Calculated properties

| Crystal | Space group | Case | Theory | Remark | Result | expt. |
|---|---|---|---|---|---|---|
| Ga₂AlSb₃ | P3m1 | biaxial ε∥ = -0.8%, (0001) plane | HSE06@PBE | - | computed bandgap energy 0.70 eV | - |
| FeTeSe | Pmn2₁ | - | DFT-PBEsol | - | lowest zone-center optical phonon frequency (negative if imaginary) 123.0 1/cm | - |
| Cs₂FCl | R3̄m | - | PBE+D3 | doubtful | hole conductivity effective mass (directional harmonic mean) 2.834 m_0 | - |
| ferroelectric LiNbO₃ | - | uniaxially strained by -3% along [11̄00] | DFT (r2SCAN) | without LO-TO splitting | highest optical phonon frequency at Γ 894 1/cm | unstrained LiNbO3 (R-3): highest zone-centre phonon 738 cm⁻¹ (powder, Raman scattering) |
| InGaAl₂N₄ | P6̄m2 | at 6 GPa | DFT-PBEsol | - | average electron effective mass 0.19 m_0 | - |
| CdHgZn₂S₄ | P3m1 | biaxial ε∥ = +2%, (101̄0) plane | Stillinger-Weber (force field) | - | cell volume per atom 22.8 Å³ per atom | - |
| Ni₂RuGe | Fm3̄m | - | PET-OMat-S (machine-learned potential) | - | E_f 0.09 eV atom⁻¹ | - |
| BiVSe₄ | P6̄m2 | - | PBE+D3(BJ) | - | computed bandgap energy 0.00 eV | - |